First-principles data

hybrid DFT (HSE06) gives hexagonal LaCd3P3 (P63/mmc) a calculated band gap of 1.15 eV. When it is measured, the band gap is 0.73 eV (hexagonal ScAl3C3-type, powder, diffuse reflectance).

DFT (PBE) gives BaCu2SnSe4 (Ama2) a calculated band gap of 0.41 eV. As measured, it has a band gap of 1.8 eV.